Calculations on rutile MgF2 [P42/mnm] (started as rutile) with WC yield a computed lowest direct bandgap of 7.090 eV. As measured, it has an optical gap of 11.8 eV (single crystal, approximate one-photon absorption edge).

Calculations on Sr3VO4 [P2/c, monoclinic] with HISS yield a computed lowest direct bandgap of 3.936 eV and a highest spin moment of any atom of 2.524 μ_B.

Calculations on K4GaBr5 [I4] with MN12-SX yield a computed lowest direct bandgap of 4.178 eV.

With GW (G₀W₀@r²SCAN), we obtain for GaAl3AsSb3 [R3m, rhombohedral] a computed lowest direct bandgap of 1.092 eV.

Calculations on GaB2P2Sb [P3m1] with HSEsol yield a computed lowest direct bandgap of 1.172 eV.

With r²SCAN+D3(BJ)+SOC, we obtain for BaHgSe2 [Amm2, orthorhombic] (+2% [100] uniaxial strain) a computed lowest direct bandgap of 1.502 eV. As measured, unstrained BaHgSe2 (Pmc21) has a band gap of 1.56 eV (optical diffuse reflectance spectroscopy).

With r²SCANh, we obtain for MgLaNS [P4/mmm, tetragonal] a computed lowest direct bandgap of 1.285 eV.

With r²SCAN+rVV10, we obtain for TiPtSi [F-43m, cubic] a computed lowest direct bandgap of 2.068 eV.

With PBE0, we obtain for MgAgInSe3 [Cm, monoclinic] a computed lowest direct bandgap of 1.856 eV.

With WC, we obtain for YScV2O8 [I-4] (+1.5% biaxial strain in the (001) plane) a computed lowest direct bandgap of 2.505 eV.

Calculations on Sr4Au4As3P [Imm2, orthorhombic] (under biaxial strain of -1.5% in the (001) plane) with HSE yield a computed lowest direct bandgap of 0.794 eV, a strain energy per atom of 2.604 meV/atom and an average in-plane normal stress (+ tensile, − compressive) of -1.096 GPa.

With HSE, we obtain for KCu3O2 [P-3m1, trigonal] a computed lowest direct bandgap of 2.839 eV.